Compound & Symmetry & System & Theory & Atomic volume [Å3/atom] & expt. \\
\hline
Ag₂PbSiS₂Se₂ & C2 & - & HSE06 & 24.5 & - \\
PdPtH6 & R-3 & - & HSE06 & 8.7 & - \\
A15 Nb₃Si & Pm3̄n & - & TM & 16.4 & Nb3Si (Pm-3m): volume 18.79 Å³/atom (diffraction) \\
CuSnO₃ & Pnma & - & PBEsol & 10.9 & - \\
rutile SnO2 & P42/mnm & - & PBEsol & 12.2 & volume 11.92 Å³/atom (diffraction) \\
CrB-type ZrAl & Cmcm & - & r2SCAN & 19.6 & - \\
CaMg₅Sb₄ & P3̄m1 & - & rSCAN & 27.4 & - \\
Zn₃S₂Se & P3m1 & biaxially strained by +3% in the (0001) plane & PBEsol & 21.1 & - \\
Ga2AlN3 & P3m1 & +2% uniaxial strain along [0001] & PBEsol & 11.2 & - \\
LaCu₂Ga₃ & P6/mmm & biaxially strained by +1.6% in the (101̄0) plane & PET-OMat-S (machine-learned potential) & 18.0 & - \\
SrCaMgBiSb & Cmc2₁ & - & PET-OMAD-S (machine-learned potential) & 31.1 & - \\
Sn4GeSi3 & Cm & - & GFN1-xTB (tight binding) & 27.7 & - \\
ordered AgI₀.₇₅Br₀.₂₅ & I4̄2m & - & GFN1-xTB (tight binding) & 34.9 & - \\
B2 ScCu & - & - & LDA & 15.9 & volume 17.26 Å³/atom (diffraction) \\
Cd₃HgZn₂Te₆ & Cm & biaxially strained by +2% in the (100) plane & PBEsol & 32.4 & - \\
Ti2Sn & P63/mmc & - & MS2 & 17.9 & volume 17.81 Å³/atom (diffraction) \\